{"formula": "ordered In0.25Al0.75P0.5Sb0.5", "sg": "R3m", "xc": "PBEsol+D3(BJ)+SOC", "cell volume per atom [Å³/atom]": 25.1}
{"formula": "PdTeO3", "sg": "P21/m", "case": "+0.5% biaxial strain in the (001) plane", "xc": "r²SCAN+rVV10", "cell volume per atom [Å³/atom]": 15.2}
{"formula": "PtPd3Mn4", "sg": "P4/mmm", "xc": "HISS", "remark": "not the ground state", "cell volume per atom [Å³/atom]": 15.6}
{"formula": "ZrRu2Ge", "sg": "P4/mmm", "xc": "TM", "cell volume per atom [Å³/atom]": 15.1}
{"formula": "YSc6N7", "sg": "I4/mmm", "xc": "PET-OMAD-S (machine-learned potential)", "cell volume per atom [Å³/atom]": 11.6}
{"formula": "Nb4Pt", "sg": "Fmmm", "xc": "HSE", "cell volume per atom [Å³/atom]": 17.2}
{"formula": "Cs3Bi2Br9", "sg": "P-3m1", "case": "+1.5% biaxial strain in the (0001) plane", "experiment": "unstrained Cs3Bi2Br9 (P-3m1): volume = 38.79 Å³/atom (diffraction)", "xc": "HSE", "cell volume per atom [Å³/atom]": 42.0}
{"formula": "2H-BaNiO3", "sg": "P63/mmc", "case": "-1% uniaxial strain along [0001]", "experiment": "unstrained BaNiO3 (P63/mmc): volume = 13.20 Å³/atom (diffraction)", "xc": "r²SCAN+rVV10", "cell volume per atom [Å³/atom]": 12.9}